scandium sesquioxide (No. 60); SCAN (remark: doubtful); harmonic mean of the directional hole effective masses 1.386 m_e
W₂S₃Te (No. 26), free-standing 2D crystal, 1-layer; vdW-DF-C09; harmonic mean of the directional hole effective masses 2.843 m_e
PbSeO3 (P21/m), sheet, 2 layers; rVV10; harmonic mean of the directional hole effective masses 3.375 m_e
beta-zirconium chloronitride, free-standing 2D crystal, 1-layer; rev-vdW-DF2; harmonic mean of the directional hole effective masses 3.026 m_e
magnesium metasilicate (No. 12); DFT (PBEsol); harmonic mean of the directional hole effective masses 2.542 m_e; polycrystalline shear modulus in the Voigt-Reuss-Hill approximation 84.71 GPa; Young's modulus (Voigt–Reuss–Hill average) 210.6 GPa; Poisson's ratio (Voigt–Reuss–Hill average) 0.243; longitudinal sound velocity vl (polycrystalline) 8.662 km s⁻¹; isotropic aggregate VS 5.047 km s⁻¹ [observed: MgSiO3 (Pbca): Poisson's ratio = 0.215 (295 K, Voigt-Reuss-Hill average of measured elastic constants); MgSiO3 (orthorhombic): longitudinal speed of sound = 8.078 km/s (single crystal, 298 K, Hill average from single-crystal elastic constants, Brillouin scattering), transverse speed of sound = 4.864 km/s (single crystal, 298 K, Hill average from single-crystal elastic constants, Brillouin scattering); MgSiO3 (perovskite): shear modulus = 177 GPa (single crystal, aggregate average, Brillouin spectroscopy); MgSiO3 (phase not stated): Young's modulus = 90 GPa (ceramic)]
AlGaYN₃ (No. 4); DFT (PBE); harmonic mean of the directional hole effective masses 1.360 m_e
WMoS2Se2 (Cm), sheet, 2 layers; PBE+D3(BJ); harmonic mean of the directional hole effective masses 1.027 m_e
VInLi₃NaO₆ (No. 1); PBE+U (remark: doubtful); harmonic mean of the directional hole effective masses 6.401 m_e
Mg₂Na₄SeS₃ (No. 42); DFT (PBEsol) (remark: doubtful); harmonic mean of the directional hole effective masses 1.173 m_e
scandium orthoniobate (No. 88); DFT (PBEsol); harmonic mean of the directional hole effective masses 1.711 m_e
In4Se3S (Pm); optB86b-vdW; harmonic mean of the directional hole effective masses 0.280 m_e
Al₂GaIn₂P₅ (No. 8); TPSS; harmonic mean of the directional hole effective masses 0.270 m_e